CdS4Zn3 (space group Cm) (pressure: 12 GPa) was studied in HSE06@PBE, where its calculated band gap equals 3.24 eV. As measured, Cd0.25Zn0.75S (alloy, P63mc) has a band gap of 3.2 eV (film, optical absorption).

Ge2La3N3O4 (space group Immm) was studied in PET-OMAD-S (machine-learned potential), where its lowest optical phonon at the zone centre (negative if imaginary) equals 61.09 cm⁻¹.

A 2D sheet of YCl3 (yttrium chloride) (biaxially strained in plane by -1.5%) was studied in GGA-PBE (remark: doubtful), where its mean electron mass equals 1.99 electron masses.

BaAl2HfO6 (space group I-42m) was studied in MACE-MPA-0 (machine-learned potential), where its lowest optical phonon at the zone centre (negative if imaginary) equals -217.6 cm⁻¹.